crystal; symmetry; system; method; volume [Å³ per atom]; expt.
tetragonal C2HgN2; #122; -; HSE06+D3; 21; volume 20.64 Å³/atom (diffraction)
TiVN2; R-3m; +2.4% uniaxial strain along [11-20]; r2SCAN meta-GGA; 9; -
TaNb2Cr2N5; Imm2; -; GGA-PBEsol; 10; -
ThCr2Si2-type Cu2BaS2; -; -0.75% [110] uniaxial strain; PET-MAD-S 1.6 (machine-learned potential); 19; unstrained Cu2BaS2 (Pnma): volume 19.51 Å³/atom (diffraction)
cubic GaLiK2F6; #225; external pressure of 5 GPa; PET-OMAD-S+D3(BJ) (machine-learned potential); 11; -
niobium trisulphide-I; #2; under biaxial strain of -0.8% in the (001) plane; r2SCAN+D3(BJ); 19; -
tetragonal Ni5Fe4; #87; external pressure of 5 GPa; r2SCAN meta-GGA; 11; -
tetragonal Ga2Ru; #123; -; GGA-PBEsol; 16; -